SevenNet-l3i5 (machine-learned potential) gives the strontium scandium tantalum oxide Sr2ScTaO6 (space group Amm2) a formation energy from the elements of -3.1 eV/atom. DFT (PBE) gives the yttrium scandium gallium nitride Y6ScGaN8 (space group C2/m) (uniaxially strained by +1% along [001], zero transverse strain) a harmonic mean of the directional hole effective masses of 0.404 m₀, an E_strain of 1.144 meV/atom and a uniaxial stress (+ tensile, − compressive) of 2.812 GPa. DFT (r2SCAN) predicts that TaNbCN (space group P4/mmm) (biaxially strained by +2.4% in the (100) plane, cell otherwise fixed) has a density of states within about 0.2 eV of the Fermi energy of 0.406 states/eV per atom, an avg. Fermi velocity v_F of 8.358 10⁵ m/s, an E_strain of 28.15 meV/atom and a mean in-plane stress σ_∥ (positive = tensile) of 16.53 GPa. DFT (PBE) gives the tungsten molybdenum nitride WMoN2 (space group P3m1) a lattice parameter a of 2.858 Å, a c lattice constant of 11.51 Å, a theoretical density of 12.55 g/cm^3, a mean nearest-neighbor separation of 2.163 Å, a shortest N–X distance (X in the first shell) of 2.137 Å and a d_max from N to its first coordination shell of 2.255 Å. DFT (PBEsol) predicts that the molybdenum cobalt nickel silicide MoCoNiSi3 (space group R3m) (biaxial ε_∥ = +0.8%, (0001) plane) has a strain component in the direction normal to (0001) of -0.739 %. PBEsol+D3(BJ) gives Cd3Pb3Se2Te4 (space group P3m1) (remark: doubtful: it includes the strain energy of another functional's geometry) a formation energy from the elements of -0.1 eV/atom. DFT (PBEsol) gives w-boron nitride (space group P6_3mc) (+1.5% uniaxial strain parallel to [11-20]) (remark: without LO-TO splitting) a maximum zone-center phonon frequency (no LO-TO splitting) of 1109 cm⁻¹. When unstrained BN (hexagonal, P63/mmc) is measured, the highest zone-centre phonon is 1370 cm⁻¹ (Lorentz oscillator parameters from literature infrared data). PET-MAD-S 1.6 (machine-learned potential) gives the magnesium gallium carbide Mg3GaC (space group Pm-3m) (remark: without LO-TO splitting) a maximum zone-center phonon frequency (no LO-TO splitting) of 564 cm⁻¹. DFT (PBEsol) gives intermetallic Ni2Cu3 (space group C2/m) a lattice parameter a of 8.261 Å, a cell length b of 2.485 Å, a c lattice constant of 6.094 Å, a theoretical density of 9.395 g/cm^3, a mean nearest-neighbor separation of 2.455 Å and a conventional-cell β of 119.5 degrees. DFT (LDA) predicts that intermetallic Fe3Co2Pd2 (space group R3m) (uniaxially strained by -3.6% along [0001], zero transverse strain) has a density of states within about 0.2 eV of the Fermi energy of 1.589 states/eV per atom, a spin polarization near E_F of 6.65 %, a largest local magnetic moment (spin contribution) of 2.294 Bohr magnetons, an E_strain of 18.13 meV/atom and a uniaxial stress (+ tensile, − compressive) of -13.94 GPa. PW91 gives the barium silver oxide BaAg2O2 (space group I4_1/amd) (biaxial ε_∥ = -0.5%, (110) plane) (remark: doubtful: the differences between the cells may be largely numerical noise or rounding) an effective mass of electrons of 0.78 m₀. DFT (PBEsol) gives GeCSi2O8 (space group C2) an effective mass of electrons of 0.70 m₀. r²SCAN+rVV10 gives Sb2SSeTe (space group R3m) a formation energy from the elements of -0.3 eV/atom. DFT (LDA) gives Al2PSb (space group P3m1) (on the lattice of Al2AsSb) (remark: without LO-TO splitting) a maximum zone-center phonon frequency (no LO-TO splitting) of 391 cm⁻¹. MACE-MPA-0 (machine-learned potential) gives InAlO3 (space group R-3c) (on the lattice of LaAlO3) (remark: without LO-TO splitting) a maximum zone-center phonon frequency (no LO-TO splitting) of 570 cm⁻¹. DFT (PBEsol) predicts that the indium gallium phosphide InGaP2 (space group Cm) (biaxial ε_∥ = +1%, (001) plane) has a lattice parameter a of 13.39 Å, a cell length b of 4.030 Å, a c lattice constant of 11.26 Å, a theoretical density of 4.473 g/cm^3, a mean nearest-neighbor separation of 2.408 Å and a shortest In–X distance (X in the first shell) of 2.515 Å. rSCAN gives KLuHf2O6 (space group Amm2) (at 15 GPa) an effective mass of electrons of 0.90 m₀. DFT (r2SCAN) predicts that GaGe2InTe5 (space group P3m1) has a density of states within about 0.2 eV of the Fermi energy of 0.290 states/eV per atom. DFT (PBEsol) predicts that the zirconium titanium silicide ZrTi3Si4 (space group Cc) has a density of states within about 0.4 eV of the Fermi energy of 0.410 states/eV per atom. LDA (VWN) predicts that fluorite-type terbium dihydride (biaxially strained by -2.25% in the (111) plane, cell otherwise fixed) (remark: not the ground state; doubtful: the cells may differ in a second way, such as a distortion that only some of them made, so their differences needn't come from the stated change) has a density of states within about 0.2 eV of the Fermi energy of 3.692 states/eV per atom. SevenNet-l3i5 (machine-learned potential) gives intermetallic CoGa3 (space group P4_2/mnm) (-1% uniaxial strain parallel to [100]) an E_strain of 0.414 meV/atom and a uniaxial stress (+ tensile, − compressive) of -0.818 GPa. DFT (PBE) gives L10 PdPt (space group P4/mmm) a mean atomic volume of 15 A^3/atom. SevenNet-0 (machine-learned potential) predicts that ScMnC2 (space group R-3m) (remark: doubtful: it relaxed to a cell whose proportions differ from the given one's by over 8%) has a mean atomic volume of 10 A^3/atom. DFT (PBE) predicts that Ga2PAs (space group P-4m2) (lattice fixed to that of Al2PAs) has a mean nearest-neighbor separation of 2.425 Å and an average distance from the Ga site to its 4 nearest neighbors of 2.433 Å.